Crystal & Symmetry & System & Method & Remark & Result & experiment \\
\hline
trigonal TiCrC & P3m1 & - & GGA-PBE & - & density of states within about 0.2 eV of the Fermi level 0.842 states/eV per atom; mean Fermi velocity 1.757 10⁵ m/s; spin polarisation near the Fermi level -16.68 %; largest spin moment on one atom 0.480 μB; Drude plasma energy (mean over directions) 2.670 eV; Drude plasma energy (in the basal plane) 2.898 eV & - \\
trigonal IrCo2Ag & P3m1 & - & DFT-LDA & - & density of states within about 0.2 eV of the Fermi level 0.916 states/eV per atom; mean Fermi velocity 3.190 10⁵ m/s; spin polarisation near the Fermi level -8.54 %; largest spin moment on one atom 1.702 μB & - \\
monoclinic TiTa2NbN4 & P2/m & at 6 GPa & WC & - & density of states within about 0.2 eV of the Fermi level 0.431 states/eV per atom & - \\
tetragonal Co2NiSi6 & I4/mmm & - & AM05 & - & density of states within about 0.2 eV of the Fermi level 0.253 states/eV per atom & - \\
tetragonal Sr2Mn2O5 & P4/mmm & spins alternating (100) planes & DFT-LDA & - & density of states within about 0.2 eV of the Fermi level 0.140 states/eV per atom; largest spin moment on one atom 2.654 μB; energy relative to the ferromagnetic start -147.9 meV per Mn atom & Sr2Mn2O5 (Pbam): ordered moment 3.44 μB (for Mn, 20 K, neutron powder diffraction) \\
hexagonal AuMg3 & P6_3/mmc & - & LDA (VWN) & doubtful & density of states within about 0.2 eV of the Fermi level 0.301 states/eV per atom & - \\
trigonal Hf2TiSe4Te2 & P3m1 & +1.6% biaxial strain in the (0001) plane & PBE+D3(BJ) & doubtful & density of states within about 0.2 eV of the Fermi level 0.228 states/eV per atom & - \\
orthorhombic CuInSn & Amm2 & - & r²SCAN & - & density of states within about 0.2 eV of the Fermi level 0.318 states/eV per atom; mean Fermi velocity 11.52 10⁵ m/s & - \\